{"compound": "marcasite-type CuSe2", "system": "(100) face, 9.9 Å film", "method": "PBE+D3(BJ)", "theoretical energy band gap [eV]": 0.00, "experiment": "bulk CuSe2 (Pa-3): band gap = 0 eV (a metal, no gap)"}
{"compound": "Sn2CdPb3Te3Se3", "space_group": "Amm2, orthorhombic", "method": "WC", "near-Fermi-level density of states (DOS, window half-width ≈ 0.4 eV) [states/eV per atom]": 0.110}
{"compound": "Al3Ga2InAs4P2", "space_group": "P1, triclinic", "method": "DFT (PBEsol)", "directional harmonic mean hole mass ⟨1/mh*⟩⁻¹ [m0]": 0.189, "mixing energy relative to InGa2Al3P6 and InGa2Al3As6 in the Cm structure [meV/atom]": 3.099}
{"compound": "HgPb3SeTe3", "space_group": "Amm2, orthorhombic", "system": "(010) face, 12.1 Å film", "method": "DFT (PBE)", "theoretical energy band gap [eV]": 1.06}
{"compound": "ε-Fe", "method": "PET-OMAD-S (machine-learned potential)", "volume per atom [Å³ per atom]": 9.8, "experiment": "Fe (Im-3m): volume = 11.77 Å³/atom (300 K, diffraction)"}
{"compound": "AlGa5As6", "space_group": "P3m1, trigonal", "system": "neutral Al_As (site 5 of 6), 36-atom cell", "method": "DFT-LDA", "remark": "doubtful: the moment doesn't fit the electron count, so bands are partly filled on this k-mesh", "theoretical gap between the highest occupied and lowest unoccupied levels [eV]": 0.000}
{"compound": "La2O2Te", "space_group": "I4/mmm, tetragonal", "system": "(101) face, 11.8 Å film", "method": "DFT (PBE)", "theoretical energy band gap [eV]": 1.60}
{"compound": "Pt2SSe3", "space_group": "Pm, monoclinic", "method": "DFT-LDA", "theoretical energy band gap [eV]": 0.00}
{"compound": "B2 NiAl", "space_group": "Pm-3m", "system": "(110) surface, 6.1 Å film", "method": "DFT (PBE)", "E_surf [J/m^2]": 1.58}
{"compound": "MgSb2", "space_group": "P21/m, monoclinic", "system": "(010) face, 8.1 Å film", "method": "DFT (PBEsol)", "work function Φ [eV]": 4.11}
{"compound": "TiHfSe4", "space_group": "C2/m, monoclinic", "system": "2D sheet, 1 layer", "method": "PBE+D3(BJ)", "energy of cleavage [J/m^2]": 0.48}
{"compound": "Al2In2P2AsSb", "space_group": "Pmm2", "method": "DFT-LDA", "conduction-band effective mass [m0]": 0.10}
{"compound": "Co2NiSi6", "space_group": "Immm", "system": "(100) surface, 7.6 Å film", "method": "DFT-LDA", "remark": "doubtful: it includes the strain energy of another functional's geometry", "E_surf [J/m^2]": 2.03}
{"compound": "RuZrP", "space_group": "P31m, trigonal", "system": "Au_Ru, 1 in 9", "method": "AM05", "remark": "doubtful: it includes the strain energy of another functional's geometry", "substitution energy E_sub [eV]": 1.45}
{"compound": "Hg2PBr", "space_group": "R3m", "system": "sheet, 3 layers", "method": "PBE+D3(BJ)", "remark": "doubtful", "work function Φ [eV]": 5.17}
{"compound": "Au3Ag2Pt", "space_group": "P4mm, tetragonal", "method": "PET-MAD-S 1.6 (machine-learned potential)", "volume per atom [Å³ per atom]": 17.2}
{"compound": "Co7Fe", "space_group": "P4/mmm, tetragonal", "system": "Au_Co (site 2 of 4), 7.14% Au", "method": "DFT (PBEsol)", "lattice constant a [Å]": 3.537, "lattice parameter c [Å]": 6.989, "average distance from the impurity site to the 12 nearest atoms [Å]": 2.539, "relative change in mean atomic volume [%]": 4.083}
{"compound": "MoWSe4", "space_group": "Pm, monoclinic", "system": "2D sheet, 4 layers", "method": "PBE+D3(BJ)", "theoretical direct gap Eg,dir [eV]": 1.173, "experiment": "bulk MoWSe4 (alloy, P63/mmc): smallest direct gap = 1.56 eV (optical absorption at room temperature)"}
{"compound": "BiSbSeTe2", "space_group": "R3m, rhombohedral", "system": "2D sheet, 2 layers", "method": "HSE06@PBE", "theoretical energy band gap [eV]": 0.66}
{"compound": "SnBeS2", "space_group": "Cm", "system": "sheet, 1 layer", "method": "r2SCAN+D3(BJ)", "theoretical direct gap Eg,dir [eV]": 3.248}
{"compound": "4H-PbI2", "system": "In_Pb, 1 in 8", "method": "PBE+D3", "remark": "doubtful: the moment doesn't fit the electron count, so bands are partly filled on this k-mesh", "theoretical width of the largest electronic gap close to EF [eV]": 1.235, "theoretical gap between the highest occupied and lowest unoccupied levels [eV]": 0.000, "experiment": "PbI2 (P63mc): band gap = 2.54 eV (nanostructure, 6 nm, 4 K, band-edge exciton photoluminescence peak wavelength)"}
{"compound": "LaSrI4", "space_group": "C2/c, monoclinic", "system": "(001) face, 12.4 Å film", "method": "PET-OMat-S (machine-learned potential)", "E_surf [J/m^2]": 0.22}
{"compound": "LiAlO2", "space_group": "P41212", "system": "(001) surface, 6.3 Å film", "method": "LAK", "VBM depth below vacuum [eV]": 6.72}
{"compound": "BiBaO2Cl", "space_group": "Cmcm, orthorhombic", "system": "(100) face, 8.7 Å film", "method": "HSE06 hybrid DFT", "EA [eV]": 2.79}